First-principles data

crystal & space group & system & theory & remark & ionisation energy [eV] & expt. \\
\hline
3R-WS$_{2}$ & - & two-dimensional (2D) nanosheet, number of layers: 4 & PBE & doubtful & 4.92 & WS2 (R3m): ionisation energy 5.74 eV (film, 1 layer) \\
Pb$_{2}$SnSe$_{2}$Te & I4/mmm & (110) slab, 12.2 Å slab & LDA & - & 4.15 & - \\
InS & P$\bar{6}$m2 & two-dimensional (2D) nanosheet, thickness 1 layer & LDA & - & 6.62 & - \\
Sn2GeSe6 & R-3 & sheet, 1 layer & LDA & - & 6.03 & - \\